C16H23N3O5 (P1): theory against experiment

Volume: expt.: 8.88 Å³/atom (120 K, diffraction) | calculated: r2SCAN+rVV10 8.44 Å³/atom